DFT results

Nb2TaK3O9 [P4mm, tetragonal]
functional: DFT (PBE)
volume: 13.3 Å^3/atom

CdMg2ZnO4 [Amm2], +1.2% biaxial strain in the (001) plane
functional: PET-OMAD-S (machine-learned potential)
volume: 13.6 Å^3/atom

elemental silicon [Pm-3m, cubic]
functional: PET-OMat-S (machine-learned potential)
volume: 16.1 Å^3/atom
lab value: Si (Fd-3m): volume = 20.02 Å³/atom (300 K, diffraction)

Fe3SSe2 [P4/nmm]
functional: rev-vdW-DF2
volume: 17.3 Å^3/atom

Co2VSc2Si3 [Cmcm, orthorhombic]
functional: DFT (PBE)
volume: 14.7 Å^3/atom

Pb3Sn2Si3 [P3m1, trigonal]
functional: r2SCAN meta-GGA
volume: 28.8 Å^3/atom

GaLaMg [P-62m, hexagonal]
functional: SevenNet-0 (machine-learned potential)
volume: 25.6 Å^3/atom
lab value: volume = 25.56 Å³/atom (diffraction)

In4CuAg [I422, tetragonal], +1% uniaxial strain along [001]
functional: r2SCAN meta-GGA
volume: 21.0 Å^3/atom

MoW2TaSe8 [Pmm2, orthorhombic], +1% biaxial strain in the (010) plane
functional: GFN1-xTB (tight binding)
volume: 19.1 Å^3/atom

Zr3Si5C8 [P-4, tetragonal]
functional: rSCAN
volume: 12.4 Å^3/atom

Cu3Ba2ScO7 [Pmmm, orthorhombic]
functional: MACE-MPA-0 (machine-learned potential)
volume: 13.4 Å^3/atom

ZnHgCdS3 [P3m1, trigonal]
functional: PBE+D3(BJ)
volume: 23.4 Å^3/atom